C5H13NO (P21/c): theory against experiment

### Volume
| source | value | notes |
|---|---|---|
| r²SCAN+rVV10 | 7.4 Å³/atom | calculated |
| expt. | 8.20 Å³/atom | 205 K, diffraction |